K3Ir2Zn7 (I4/mmm) was studied in r²SCAN+rVV10, where its elongation of the crystal's equilibrium form equals 1, its flatness of the equilibrium crystal shape equals 2.833, its fractional area of the dominant set of symmetry-equivalent faces on the Wulff polyhedron equals 60 %, its weighted surface energy γ̄ (Wulff shape) equals 0.43 J m⁻² and its formation energy of a 5 nm nanoparticle equals 0.110 eV/atom. Within r2SCAN, Ni2PdTe4 (Fd-3m) is found to have a mass density of 7.58 g/cm3, a signed distance to the hull of all other phases (positive above) of -2 meV/atom, a cohesive energy E<sub>c</sub> of 3.48 eV/atom and an electronic density of states at the Fermi level N(E<sub>F</sub>) of 0.51 per eV per atom. Within r2SCAN, Gadox (GOS) is found to have an E<sub>f</sub> of -3.4 eV/atom. Experimentally, it has a formation enthalpy of -1744 kJ/mol (powder, average of compiled experimental values). monoclinic Y<sub>2</sub>Bi<sub>2</sub>O(20-1) (#12) was studied in r²SCAN+rVV10, where its surface energy γ equals 0.6 J m⁻².